Q: What does PBEsol give for tetragonal Ta-Ir-Rh compound TaIrRh₂ in P4/mmm?
A: The Debye temperature from elastic constants is 455.3 K.

Task: estimate the PBEsol result for trigonal BAlN₂ in P3m1.
Answer: polycrystalline shear modulus in the Voigt-Reuss-Hill approximation 143.8 GPa, isotropic Young's modulus in the Voigt–Reuss–Hill (VRH) scheme 362.5 GPa, second-order elastic constant C11 438.6 GPa, second-order elastic constant C12 160.3 GPa and second-order elastic constant C13 112.5 GPa

Task: estimate the PET-OMAD-S (machine-learned potential) result for tetragonal Pb₂MgS₂Se in I4/mmm.
Answer: second-order elastic constant C44 3.50 GPa and ν_VRH 0.355

Q: What does GW (G₀W₀@PBE) give for B1 RbH?
A: The calculated minimum direct band gap is 5.221 eV.
Experimentally, RbH (Fm-3m) has an optical gap of 4.91 eV (at an unstated temperature, by optical transmission).

Q: What does PW91 give for Pt2Si3 in P-3m1?
A: The atomic volume is 16.4 A^3/atom.

Task: estimate the r²SCAN result for CsCl-type AgLi (-1% biaxial strain in the (110) plane).
Answer: calculated band gap E_g 0.00 eV

Task: estimate the PBE result for cubic Pd in Fm3̄m (+1.12% shear strain between [110] and [001]).
Answer: near-Fermi-level density of states (DOS, window half-width ≈ 0.2 eV) 2.102 states/eV per atom, ⟨v_F⟩ 2.937 10⁵ m/s, intraband plasma frequency ω_p (isotropic average) 7.447 eV and ρ_0λ averaged over transport directions 4.111 10⁻¹⁶ Ω m²
When unstrained Pd (Fm-3m) is measured, the plasma energy is 6.5 eV (crystalline, Drude fit).

Q: What does MS2 give for tetragonal MgZn₂O₃ (magnesium zinc oxide) in I4/mmm (-0.75% uniaxial strain along [001])?
A: The average electron effective mass is 0.23 m_0.